Simulation summary

Sc3Ni4Zn2 (C2/m, no. 12) | PET-OMat-S (machine-learned potential) | mean atomic volume 15.0 A^3/atom
HfTaMn2 (Fm-3m, no. 225) | DFT (PBEsol) | mean atomic volume 14.4 A^3/atom
AgHg2AlSe2S2 (P1, no. 1) | DFT (PBEsol) | mean atomic volume 24.7 A^3/atom
Hf4Si2GeZn (P-6m2, no. 187) | PBEsol+SOC | mean atomic volume 19.2 A^3/atom
Hf3Fe4Sn (R-3m, no. 166) | HSE06 hybrid DFT | mean atomic volume 15.0 A^3/atom
RhPd8 (I4/mmm), +2.25% biaxial strain in the (001) plane | GFN1-xTB (tight binding) | mean atomic volume 15.8 A^3/atom
hexagonal SrNiO3 (P63/mmc, no. 194), uniaxial [1-100] strain of +3% | DFT (PBEsol) | mean atomic volume 11.9 A^3/atom
Hf3Ta2RuN6 (P3m1, no. 156) | DFT (PBEsol) | mean atomic volume 11.0 A^3/atom
ordered Cd0.4Zn0.6S0.4Te0.6 (R3m, no. 160), (0001) in-plane biaxial strain of -1% | HSE06 hybrid DFT | mean atomic volume 27.2 A^3/atom
rock-salt BeO | DFT (PBEsol) | mean atomic volume 5.9 A^3/atom [experiment: BeO (P63mc): volume = 6.90 Å³/atom (diffraction)]
orthorhombic LaTiO3 (Pnma, no. 62), uniaxial [001] strain of -1.6% | r2SCAN meta-GGA | mean atomic volume 12.3 A^3/atom [experiment: unstrained LaTiO3 (Pnma): volume = 12.52 Å³/atom (diffraction)]
Zr3NiGe2Si2 (Pmm2), at 15 GPa | PET-OMat-S (machine-learned potential) | mean atomic volume 15.7 A^3/atom
Ti3TaC2N2 (R-3m, no. 166), (10-10) in-plane biaxial strain of +2.25% | GFN1-xTB (tight binding) | mean atomic volume 9.4 A^3/atom
Mn6O (P-31m), -1.5% uniaxial strain along [11-20] | r2SCAN meta-GGA | mean atomic volume 9.9 A^3/atom
ordered Al2Sn0.5Ge0.5Te (I-4, no. 82), uniaxial [110] strain of -2.4% | r2SCAN meta-GGA | mean atomic volume 28.1 A^3/atom
CsPbI3 (Cmcm, no. 63) | DFT (PBEsol) | mean atomic volume 44.3 A^3/atom [experiment: CsPbI3 (Pnma): volume = 44.51 Å³/atom (295 K, diffraction)]
ordered Ga1.5Al1.5N2Sb (P3m1, no. 156) | r2SCAN-L | mean atomic volume 16.2 A^3/atom
InTi2C (R-3m, no. 166) | PET-OMat-S (machine-learned potential) | mean atomic volume 15.2 A^3/atom
tetragonal YNbO4 | DFT (PBEsol) | mean atomic volume 12.1 A^3/atom [experiment: YNbO4 (C2/c): volume = 12.36 Å³/atom (diffraction)]
ordered MgP0.5As1.5 (Cmc21, no. 36) | GAM | mean atomic volume 25.3 A^3/atom
GeI3 (R-3, no. 148), (10-10) in-plane biaxial strain of -3% | r2SCAN+D3(BJ) | mean atomic volume 40.9 A^3/atom
B19 TiPt (Pmma), +2% biaxial strain in the (100) plane | MEAM (force field) | mean atomic volume 16.2 A^3/atom [experiment: unstrained TiPt (Pm-3m): volume = 16.26 Å³/atom (diffraction)]
Mg4RuAg3 (P4/mmm, no. 123) | PET-OMat-S (machine-learned potential) | mean atomic volume 17.7 A^3/atom
Ca3Au2AgTl3 (P-62m, no. 189) | MACE-MPA-0 (machine-learned potential) | mean atomic volume 25.5 A^3/atom
CaPdP (P63/mmc, no. 194) | MACE-MPA-0 (machine-learned potential) | mean atomic volume 20.0 A^3/atom
ordered SrCaSi0.5Ge0.5 (Imma, no. 74), (001) in-plane biaxial strain of -1.5% | HSE06 hybrid DFT | mean atomic volume 31.1 A^3/atom
LaCuNiGe2 (I-4m2, no. 119) | MACE-MPA-0 (machine-learned potential) | mean atomic volume 17.9 A^3/atom
Sc2BiSb (P3m1, no. 156), P3m1 configuration, 25% heteroatomic pairs | MACE-MPA-0 (machine-learned potential) | mean atomic volume 26.6 A^3/atom
ZrHfMoN3 (I4mm) | MACE-MPA-0 (machine-learned potential) | mean atomic volume 11.5 A^3/atom
Zr2Si (I4/mcm, no. 140), uniaxial [110] strain of -1.2% | DFT (PBEsol) | mean atomic volume 18.7 A^3/atom [experiment: unstrained Zr2Si (I4/mcm): volume = 19.39 Å³/atom (diffraction)]
Ca6Sc2O (Fm-3m) | r2SCAN meta-GGA | mean atomic volume 31.2 A^3/atom
CdO (Fm-3m), -0.8% biaxial strain in the (001) plane | r2SCAN meta-GGA | mean atomic volume 13.1 A^3/atom [experiment: unstrained CdO (Fm-3m): volume = 12.94 Å³/atom (diffraction)]